cubic calcium titanium trioxide (space group #221), under 3 GPa pressure / rigid-ion Morse (force field) / cell volume per atom 11.2 Å^3/atom [measured: CaTiO3 (Pnma) at ambient pressure: volume 11.17 Å³/atom (298 K, diffraction)]